Computed values

* Cr1 Li2 Na1 O4 [I-42m], at p = 7.5 GPa: MACE-MPA-0 (machine-learned potential) volume 10.6 Å³ per atom
* O2 Pb1 [I4_1/amd]: DFT-PBEsol volume 16.2 Å³ per atom [lab value: O2 Pb1 (P42/mnm): volume = 13.87 Å³/atom (diffraction)]
* Mg3 S2 Te1 [Immm]: B3PW91 volume 20.6 Å³ per atom
* Mo2VTe6 [C2/m]: TM density of states within about 0.2 eV of the Fermi level 0.497 states/eV per atom, spin polarisation near the Fermi level 23.21 %, largest spin moment on one atom 1.555 μB
* S1 Sc2 Se2 [R3m]: r²SCAN+rVV10 lowest optical phonon at the zone centre (negative if imaginary) 76.17 cm⁻¹
* O4 Pd1 Re1 [P2_1/c]: DFT-r2SCAN density 8.904 g/cm³, mean distance to the nearest neighbour 1.928 Å, lattice constant a 5.477 Å, lattice constant b 4.781 Å, lattice constant c 5.256 Å, β of the conventional cell 104.9 °
* Be1 Cd2 Se1 Te2 [Cm]: DFT-HSE06 computed band gap 1.65 eV
* Al2 Ni1 Pt1 [Fm-3m]: DFT-r2SCAN density of states within about 0.4 eV of the Fermi level 0.399 states/eV per atom
* LaPtAlGe [Cmcm]: TM computed band gap 0.00 eV
* Ga1 Pt3 Y4 [Pmm2], biaxial ε∥ = +2%, (001) plane: DFT-HSE06 computed band gap 0.00 eV
* Nb15 V1 [Cmmm], +6.75% shear, axes [001] and [100]: DFT-r2SCAN density of states within about 0.4 eV of the Fermi level 1.340 states/eV per atom, shear stress 1.189 GPa
* 8H-SiC, +5.4% shear, axes [11-20] and [1-100]: DFT-r2SCAN onset of strong absorption (10 per μm) 5.066 eV, reflectance at 589 nm 20.48 %, refractive index at 589 nm 2.654, extinction coefficient at 589 nm 0.000, refractive index at 193 nm 4.043, extinction coefficient at 193 nm 1.156 [lab value: unstrained SiC (α, P63mc): refractive index = 2.68]
* Fe1 Ni5 [P-62m]: MS-B86bl net magnetic moment 1.04 μB per atom
* Ca1 H2 [Fm-3m], Pbcn before structural optimization: DFT-r2SCAN energy relative to the rutile structure -97.48 meV/atom
* Ca2 Sr1 Te4 Y1 [P2/m]: DFT-r2SCAN formation energy -1.83 eV per atom
* Fe2 Mn2 Ni5 Pt4 [Cm]: DFT-PBEsol net magnetic moment 1.29 μB per atom
* CuNbO3 [P21/c], +0.8% biaxial strain in the (100) plane: DFT-HSE06 computed band gap 1.83 eV [lab value: unstrained CuNbO3 (C2/m): band gap = 2.0 eV]
* HfIrSn [F-43m]: LAK computed band gap 0.00 eV
* Mo1 Se4 Sn1 [Cm]: rev-vdW-DF2 reflectance at 589 nm 42.97 %, refractive index at 589 nm 2.832, extinction coefficient at 589 nm 2.276, refractive index at 193 nm 1.052, extinction coefficient at 193 nm 2.137
* Ir1 S1 Sb1 [P2_1/c]: DFT-r2SCAN hole mass (harmonic mean over directions) 0.407 m_e
* C3 Cl3 N3 [C2/c], at p = 2 GPa: HSE06+D3 volume 15.7 Å³ per atom [lab value: C3 Cl3 N3 (Pmmn) at ambient pressure: volume = 21.63 Å³/atom (diffraction)]
* NbCo4Pt [F-43m], +3% biaxial strain in the (001) plane, other dimensions held: DFT-r2SCAN (remark: doubtful) orbital moment of the most magnetic element 0.048 μB, energy relative to the unstrained cell 31.53 meV/atom, mean in-plane stress, positive in tension 12.51 GPa
* Na1 Pb2 S4 Y1 [P2/m]: DFT-HSE06 density 5.574 g/cm³, mean distance to the nearest neighbour 2.823 Å, lattice constant a 7.045 Å, lattice constant b 4.087 Å, lattice constant c 7.137 Å, β of the conventional cell 108.4 °
* Co1 Hf2 Si2 [C2/m]: SevenNet-0 (machine-learned potential) shear modulus (Hill average) 52.87 GPa, Young's modulus (Hill average) 143.6 GPa, Poisson's ratio (Hill average) 0.358, longitudinal speed of sound in a polycrystal 4.877 km/s, transverse speed of sound in a polycrystal 2.293 km/s, elastic Debye temperature 307.6 K
* IrPtCuAl3 [Pmm2]: DFT-r2SCAN density of states within about 0.2 eV of the Fermi level 0.469 states/eV per atom
* Cd3Hg3TeS3Se2 [Cm]: r²SCAN+D3(BJ) (remark: doubtful: it includes the strain energy of another functional's geometry) formation energy -0.49 eV per atom
* Si2 Sr3 Zn4 [C2/m]: DFT-PBEsol formation energy -0.35 eV per atom
* Hf1 S6 V1 Zr1 [R3]: r²SCAN+D3(BJ) density of states within about 0.2 eV of the Fermi level 0.521 states/eV per atom, spin polarisation near the Fermi level 97.74 %, largest spin moment on one atom 1.218 μB
* tetragonal rutile VO2, uniaxial strain ∥ [110]: +1.5%: rMGGAC spin polarisation near the Fermi level 100 %, largest spin moment on one atom 1.153 μB
* Al2 Fe1 Ni1 [P4/mmm]: SevenNet-0 (machine-learned potential) bulk modulus 219 GPa
* B6 Bi1 [R-3m]: DFT-PBEsol hole mass (harmonic mean over directions) 0.472 m_e, shear modulus (Hill average) 122.3 GPa, Young's modulus (Hill average) 289.9 GPa, elastic constant C11 346.4 GPa, elastic constant C12 116.5 GPa
* Ge2 Mo1 [P6_222], biaxial ε∥ = -0.75%, (0001) plane: DFT-HSE06 computed band gap 0.41 eV [lab value: unstrained Ge2 Mo1 (phase not stated): band gap = 0 eV (metallic, no gap)]